DFT results

formula & symmetry & theory & remark & calculated band gap [eV] & experiment \\
\hline
CsMoO$_{3}$(OH) & P2$_{1}$/c & r2SCAN & - & 4.63 & - \\
Sr$_{8}$Ti$_{7}$GeO$_{24}$ & R-3 & HSE06 & - & 3.44 & - \\
K$_{3}$Br$_{2}$Cl & P-3m1 & HSE06 & - & 5.70 & - \\
LiTlSO$_{4}$ & P6$_{3}$ & DD-r²SCANH with spin-orbit coupling & - & 7.33 & - \\
PdS$_{6}$Cl$_{2}$ & P2$_{1}$/c & HSE06 & - & 2.98 & - \\
Pt$_{4}$Pb$_{2}$Si & I4/mmm & r2SCAN & - & 0.00 & - \\
SrGeN$_{2}$ & I-42d & HSE06 & - & 3.91 & - \\
TiNb$_{4}$NiSn$_{2}$ & I4/mcm & r2SCAN & - & 0.00 & - \\
BaSm$_{2}$MgO$_{5}$ & P4/mbm & r2SCAN & 4f levels left out & 2.96 & - \\
BiF6K & R-3m & r2SCAN & - & 3.52 & - \\
Sr$_{2}$H$_{3}$Br & P-3m1 & HSE06 & - & 3.03 & - \\
ZnNiSb2F16 & P21/c & HSE06 & - & 3.17 & - \\
Pb(IO$_{3}$)$_{2}$ & P-3 & r²SCAN+rVV10 & - & 3.50 & - \\
Cs$_{2}$ZnO$_{2}$ & Ibam & HSE06 & - & 3.41 & - \\
BaBe3O4H & Pmn21 & r2SCAN & - & 5.00 & - \\
TiSiS & P4/nmm & r2SCAN & - & 0.00 & - \\
Sr$_{3}$Ga$_{3}$TaSi$_{2}$O$_{14}$ & P321 & r2SCAN & - & 4.70 & - \\
perovskite LaWN$_{3}$ & - & HSE06 & - & 1.98 & band gap 1.2 eV (powder) \\
MgSO$_{3}$ & R-3 & HSE06+D3 & - & 6.16 & - \\
Na5C2H3Cl5 & P2/m & DD-RSH-CAM & - & 8.33 & - \\
AgGeCl$_{3}$ & R3 & HSE06 & - & 3.48 & - \\
PbGe(BO$_{3}$)$_{2}$ & R-3 & HSE06 & - & 5.44 & - \\
Mg$_{2}$TiNi$_{2}$ & I4/mmm & r2SCAN & - & 0.00 & - \\
Ba3Zn6Si4TeO20 & C2/m & HSE06 & - & 4.71 & Ba3Zn6Si4TeO20 (monoclinic): band gap 4.4 eV \\
HgGaIO$_{6}$ & P312 & HSE06 & - & 1.97 & - \\
SrTiO$_{3}$ & Cmcm & HSE06 & - & 3.10 & SrTiO3 (Pm-3m): band gap 3.2 eV (powder, photoelectrochemical photocurrent spectrum) \\
Ba3HfTi2O9 & Cm & HSE06 & - & 3.73 & - \\
CuTcO$_{4}$ & I-4 & DD-r²SCANH with spin-orbit coupling & - & 1.88 & - \\
LaGaGeO$_{5}$ & Pbam & HSE06 & - & 4.98 & - \\
Ni$_{17}$Ag$_{6}$Ge$_{3}$ & P-1 & r2SCAN & - & 0.00 & - \\
Pb$_{2}$(HF$_{2}$)(PF$_{6}$)F$_{2}$ & P-1 & HSE06 & - & 6.97 & - \\
Th(NH$_{2}$)N & P2$_{1}$ & HSE06 & - & 3.66 & - \\